{"compound": "NbVB2", "space_group": "P21/m", "system": "P21/m order with 40% unlike pairs", "method": "PET-OMat-S (machine-learned potential)", "V/N [Å³/atom]": 10.4}
{"compound": "Rh4Zn3P", "space_group": "I4/mmm, no. 139", "method": "PET-MAD-S 1.6 (machine-learned potential)", "V/N [Å³/atom]": 13.0}
{"compound": "cubic titanium(IV) oxide", "space_group": "Fm-3m, no. 225", "method": "PBEsol", "V/N [Å³/atom]": 9.1, "observed": "TiO2 (P42/mnm): volume = 10.39 Å³/atom (300 K, diffraction)"}
{"compound": "BaBiO3", "space_group": "Pm-3m", "system": "at 3 GPa", "method": "MACE-MPA-0 (machine-learned potential)", "V/N [Å³/atom]": 16.9, "observed": "BaBiO3 (C2/m) at ambient pressure: volume = 16.35 Å³/atom (diffraction)"}
{"compound": "Mn2Al", "space_group": "I4/mmm, no. 139", "system": "biaxially strained by -0.5% in the (110) plane", "method": "optPBE-vdW", "V/N [Å³/atom]": 11.5}
{"compound": "Bi3SbSeTe5", "space_group": "R3m", "method": "MACE-MPA-0+D3(BJ) (machine-learned potential)", "V/N [Å³/atom]": 32.4}
{"compound": "Hf2NbCo9", "space_group": "R-3m", "method": "PBEsol", "V/N [Å³/atom]": 12.1}
{"compound": "NiAu2", "space_group": "Cmcm, no. 63", "method": "MACE-MPA-0 (machine-learned potential)", "V/N [Å³/atom]": 15.7}
{"compound": "Sn2BiSbTe5", "space_group": "P1", "method": "PBEsol", "V/N [Å³/atom]": 33.0}
{"compound": "Co4RhNi", "space_group": "P-6m2", "method": "HSEsol", "V/N [Å³/atom]": 11.9}
{"compound": "Ag2ZnSiS4", "space_group": "Pc, no. 7", "method": "r2SCAN", "V/N [Å³/atom]": 20.8}
{"compound": "CH4N2Se", "space_group": "P4/nmm, no. 129", "system": "at p = 2 GPa", "method": "HSE06+D3", "V/N [Å³/atom]": 11.2}